{"compound": "MoSeTe", "space_group": "P-6m2, #187", "system": "(0001) biaxial strain, ε∥ = -2.25%, ε⊥ = 0", "method": "PBE", "calculated E_gap [eV]": 0.28}
{"compound": "TiZrBa₂O₆", "space_group": "I4/mmm, #139", "system": "constrained to the Pb₂ZrTiO₆ lattice", "method": "mBJ", "calculated E_gap [eV]": 3.30, "experiment": "unstrained TiZrBa2O6 (alloy, Pm-3m): band gap = 3.3 eV (diffuse reflectance)"}
{"compound": "bcc Ge", "system": "0.5 GPa", "method": "WC", "calculated E_gap [eV]": 0.00}
{"compound": "211 MAX phase AlTi₂C", "system": "12 GPa", "method": "r2SCAN", "calculated E_gap [eV]": 0.00, "experiment": "AlTi2C (MAX phase, P63/mmc) at ambient pressure: band gap = 0 eV (a metal, no gap)"}
{"compound": "MoTe₂", "system": "free-standing 2D crystal", "method": "rSCAN", "calculated E_gap [eV]": 1.13}
{"compound": "Zn₂Ge", "space_group": "Fm-3m, #225", "method": "PBEsol", "calculated E_gap [eV]": 0.00}
{"compound": "BiAuSe₂", "space_group": "P3m1, #156", "method": "PBE+D3", "calculated E_gap [eV]": 0.00}
{"compound": "SnGe₄SSe₄", "space_group": "C2/m, #12", "system": "under biaxial strain of +1.5% in the (001) plane", "method": "r2SCAN", "calculated E_gap [eV]": 0.00}
{"compound": "Hf₂Cu₂RbCsN₄", "space_group": "I-42m, #121", "system": "under biaxial strain of +0.5% in the (001) plane", "method": "PBE", "calculated E_gap [eV]": 0.20}
{"compound": "Mo₂TaCN₂", "space_group": "Cm, #8", "method": "PBEsol", "calculated E_gap [eV]": 0.00}
{"compound": "GaScYN₃", "space_group": "P3m1, #156", "system": "constrained to the YScInN₃ lattice", "method": "GW (G₀W₀@LDA)", "calculated E_gap [eV]": 1.91}
{"compound": "PtTiSSe₃", "space_group": "P3m1, #156", "method": "PBE", "calculated E_gap [eV]": 0.00}
{"compound": "half-Heusler AuLiSb", "system": "uniaxial [110] strain of +3%, laterally clamped", "method": "r2SCAN", "calculated E_gap [eV]": 0.00}
{"compound": "GaAgCoSb", "space_group": "Pmn2₁, #31", "method": "PBE", "calculated E_gap [eV]": 0.00}
{"compound": "Al₃Ru₂", "space_group": "P6₃/mmc, #194", "method": "PBE", "calculated E_gap [eV]": 0.00}
{"compound": "GeSi2O6", "space_group": "C222", "system": "-0.5% biaxial strain in the (001) plane", "method": "LDA", "calculated E_gap [eV]": 4.60}